Calculated properties

Task: estimate the RPBE result for the (010) surface of Ge3SSeTe [Cm] (6.0 Å film).
Answer: ionization potential 4.97 eV

Task: estimate the PET-OMat-S (machine-learned potential) result for AuCd-type MoIr.
Answer: mean atomic volume 15.0 Å³/atom
When it is measured, the volume is 14.64 Å³/atom (diffraction).

Task: estimate the MACE-MPA-0 (machine-learned potential) result for the (010) surface of HfSiO4 [Cmmm] (6.5 Å film).
Answer: surface energy per unit area 0.90 J/m²

Q: What does DFT-LDA give for a (11-20)-oriented BaSi2 surface [P6/mmm] (6.1 Å thick film)?
A: The surface energy per unit area is 0.69 J/m².

Q: What does DFT (PBE) give for the (100) surface of rutile CrO2 [P42/mnm] (6.6 Å film) (remark: doubtful: it includes the strain energy of another functional's geometry)?
A: The surface energy per unit area is 1.06 J/m².

Task: estimate the PET-MAD-S 1.6 (machine-learned potential) result for Ti3S4 [P63/m].
Answer: mean atomic volume 18.8 Å³/atom

Q: What does PET-MAD-S 1.6 (machine-learned potential) give for L12 PtAu3?
A: The arithmetic mean of the Voigt and Reuss shear moduli is 32.47 GPa, the modulus of elasticity (Hill average) is 90.29 GPa, the mixing enthalpy (reference states: Au and Pt, both in space group Fm-3m) is 24.44 meV/atom, the VRH Poisson's ratio is 0.391, the isotropic aggregate V_P is 3.082 km/s and the speed of sound (shear waves, polycrystal) is 1.306 km/s.

Q: What does DFT (PBEsol) give for ordered InP0.5Sb0.5 [R-3m]?
A: The unit cell dimension a is 3.935 Å, the lattice parameter c is 21.26 Å, the calculated density is 6.683 g/cm3, the ⟨d_NN⟩ is 2.808 Å and the closest atom–atom distance is 2.727 Å.

Q: What does HSE06@PBE give for ordered Hf0.5Zr0.5SSe [Cm]?
A: The calculated energy band gap is 1.49 eV.

Task: estimate the r2SCAN meta-GGA result for a neutral tin vacancy defect (VSn) in ordered Sn0.5Ge0.5 [F-43m] (tin-rich, 32 atoms/cell).
Answer: energy of formation 3.10 eV

Q: What does DFT (PBE) give for an oxygen atom occupying a nitrogen lattice site (ON) in Hf3ZnN [Cmcm] (on 1 of 6 sublattice sites)?
A: The electronic DOS in a window of about ±0.4 eV centered on the Fermi energy is 0.595 states/eV per atom.

Task: estimate the revPBE result for wurtzite ZnS [P63mc] (remark: doubtful: it includes the strain energy of another functional's geometry).
Answer: formation energy -0.77 eV atom⁻¹
In experiments on ZnS (sphalerite, F-43m), the formation enthalpy is -206 kJ/mol (298 K).